Calculated properties

[DFT-PBE] SnO2 (tin dioxide) (P4_2/nmc), on the lattice of ZrO2: lowest zone-center optical phonon frequency (negative if imaginary) = -75.66 1/cm
[DFT-PBEsol] ordered Na0.5Li0.5AuSe (P4mm): lowest zone-center optical phonon frequency (negative if imaginary) = -90.36 1/cm
[PET-OMat-S (machine-learned potential)] CrFeRh4Ge2 (R-3m): lowest zone-center optical phonon frequency (negative if imaginary) = 53.63 1/cm
[MACE-MPA-0 (machine-learned potential)] AlNbO4 (aluminum niobate) (P-4m2): lowest zone-center optical phonon frequency (negative if imaginary) = 31.63 1/cm
[PET-OMat-S (machine-learned potential)] ordered W0.5Mo0.5 (Cmmm), -4.5% biaxial strain in the (001) plane: lowest zone-center optical phonon frequency (negative if imaginary) = 137.9 1/cm
[DFT-PBE] beta-silicon nitride, +1.5% biaxial strain in the (0001) plane: lowest zone-center optical phonon frequency (negative if imaginary) = 184.6 1/cm, mean electronic dielectric constant ε∞ = 4.324 [measured: unstrained Si3N4 (P63/m): electronic permittivity = 4]
[rev-vdW-DF2] titanium tungsten niobium silicide TiW2NbSi4 (Pmm2): lowest zone-center optical phonon frequency (negative if imaginary) = 49.70 1/cm
[DFT-PBE] ordered Cd0.5Hg0.5S (P3m1): lowest zone-center optical phonon frequency (negative if imaginary) = 32.14 1/cm
[DFT-PBEsol] ordered Mg0.5Zn0.5 (P-6m2), +1.5% biaxial strain in the (0001) plane: lowest zone-center optical phonon frequency (negative if imaginary) = 160.8 1/cm
[SevenNet-l3i5 (machine-learned potential)] NbMoN2 (P-3m1): lowest zone-center optical phonon frequency (negative if imaginary) = 61.50 1/cm
[PET-OMat-S+D3(BJ) (machine-learned potential)] ordered W0.5Mo0.5Se2 (P-6m2), +0.75% biaxial strain in the (0001) plane: lowest zone-center optical phonon frequency (negative if imaginary) = 23.78 1/cm
[PET-OMAD-S (machine-learned potential)] tin zirconium nitride SnZrN2 (Ima2): lowest zone-center optical phonon frequency (negative if imaginary) = 68.11 1/cm
[PET-OMat-S (machine-learned potential)] lithium titanium iridium boride Li3Ti2Ir3B (R3m): lowest zone-center optical phonon frequency (negative if imaginary) = 28.58 1/cm
[DFT-r2SCAN] GeSO3 (P2_1/m): lowest zone-center optical phonon frequency (negative if imaginary) = 69.72 1/cm
[DFT-PBEsol] iridium silicide IrSi2 (Fm-3m), +1.2% uniaxial strain along [001]: lowest zone-center optical phonon frequency (negative if imaginary) = 267.7 1/cm
[Stillinger-Weber (force field)] MoSSe, nanosheet, +2.4% biaxial strain in its plane: lowest zone-center optical phonon frequency (negative if imaginary) = 123.5 1/cm